| compound | space group | case | functional | remark | result | measured |
|---|---|---|---|---|---|---|
| GaIn₂Sc₃N₆ | C2/m, #12 | - | CHGNet 0.3.0+D3(BJ) (machine-learned potential) | - | volume 11.4 Å³ per atom | - |
| AlSc4N5 | R-3m | - | DFT (PBEsol) | - | density 4.345 g/cm³; mean distance to the nearest neighbour 2.186 Å; lattice constant a 3.110 Å; lattice constant c 37.90 Å; mean distance from the Al site to its 6 nearest neighbours 2.119 Å | - |
| TaLaBa₂O₆ | C2/m, #12 | under biaxial strain of -2% in the (001) plane | DFT (PBEsol) | - | calculated smallest direct gap 3.715 eV | - |
| zinc blende magnesium selenide | - | - | MACE-MPA-0+D3(BJ) (machine-learned potential) | - | volume 26.1 Å³ per atom | - |
| spinel Rh₂MgO₄ | Fd3̄m, #227 | - | MACE-MPA-0 (machine-learned potential) | - | volume 11.6 Å³ per atom | volume 11.08 Å³/atom (diffraction) |
| Ga3AlP4 | P3m1 | -1% uniaxial strain along [0001] | DFT (PBEsol) | - | lattice constant a 3.846 Å; lattice constant c 12.52 Å; density 3.728 g/cm³; mean distance to the nearest neighbour 2.351 Å; shortest distance from P to its first shell of neighbours 2.349 Å; longest distance from P to its first shell of neighbours 2.362 Å | - |
| disilicon dinitride oxide (Si₂N₂O) | Cmc2₁, #36 | +3% strain along the [010] axis, no transverse cell relaxation | HSE06@PBE | - | calculated smallest direct gap 6.229 eV | - |
| ordered Hf₀.₂₅Zr₀.₇₅C | P4/mmm, #123 | under biaxial strain of +1% in the (001) plane | DFT (PBEsol) | - | strain normal to the (001) plane -0.420 % | - |
| ordered Zn₀.₂₅Cd₀.₇₅S | P4̄3m, #215 | P4̄2m atomic arrangement | Stillinger-Weber (force field) | - | energy relative to the P-43m order 0.000 meV/atom | - |
| hexagonal lanthanum chloride | P6₃/m, #176 | - | r2SCAN meta-GGA | - | calculated band gap 4.44 eV | optical gap 6.53 eV (10 K, luminescence excitation spectrum) |
| Al₃GaIn₂P₆ | P4̄m2, #115 | under biaxial strain of -2% in the (110) plane | HSE06@PBE | - | calculated smallest direct gap 2.185 eV | - |
| BCT-zinc oxide | - | [100] axis strained uniaxially by -0.75% | MS2 | - | calculated band gap 0.73 eV | unstrained ZnO (phase not stated): band gap 3.25 eV (host of activated phosphor) |
| ordered Sr₀.₅Ca₀.₅Ti₀.₅Zr₀.₅O₃ | F4̄3m, #216 | - | MACE-MPA-0 (machine-learned potential) | - | volume 13.2 Å³ per atom | - |
| ordered SrW₀.₅Mo₀.₅O₃ | Fm3̄m, #225 | - | HSE06 hybrid DFT | doubtful: differences from other cells or methods may come from unequal k-meshes, smearings or other settings | largest spin moment on one atom 1.367 μB | - |
| Zn₂CoO₃ | Cm, #8 | - | DFT (PBEsol) | - | energy of formation -1.17 eV per atom | - |
| tungsten diphosphide (WP₂) | P6₃/mmc, #194 | - | DFT (PBE) | - | volume 16.8 Å³ per atom | WP2 (Cmc21): volume 14.64 Å³/atom (diffraction) |
| CoPtFe₂ | Pmmm, #47 | - | WC | - | net moment 1.79 μB per atom | - |
| TiW2Ge3Si3 | Cm | - | PET-OMAD-S (machine-learned potential) | - | energy of formation -0.30 eV per atom | - |
| NiPdCoFe | Pmmm, #47 | - | PET-OMat-S (machine-learned potential) | - | shear modulus (Hill average) 83.10 GPa; Young's modulus (Hill average) 215.9 GPa; Poisson's ratio (Hill average) 0.299; longitudinal speed of sound in a polycrystal 5.540 km/s; transverse speed of sound in a polycrystal 2.966 km/s; elastic Debye temperature 427.2 K | - |
| ordered In₀.₂₅Ga₀.₇₅Se₀.₇₅S₀.₂₅ | P3m1, #156 | - | PET-OMat-S+D3(BJ) (machine-learned potential) | - | lowest optical phonon at the zone centre (negative if imaginary) 19.68 cm⁻¹ | - |
| MoTe2 | - | sheet, +3% uniaxial strain along a shortest lattice vector | DFT-LDA | doubtful | density of states within about 0.2 eV of the Fermi level 0.176 states/eV per atom | - |
| Cd₃AgAu₃Co | P4mm, #99 | [001] axis strained uniaxially by -1.6% | DFT (PBEsol) | - | net moment 0.18 μB per atom | - |
| Hf₂CsP₂ | I4/mmm, #139 | - | PET-OMat-S (machine-learned potential) | - | volume 30.7 Å³ per atom | - |
| half-Heusler HfNiSn | F-43m | - | HSE06 hybrid DFT | - | calculated band gap 0.50 eV | band gap 0.49 eV (roughly, above 200 K, from the activation of conduction, on a single crystal) |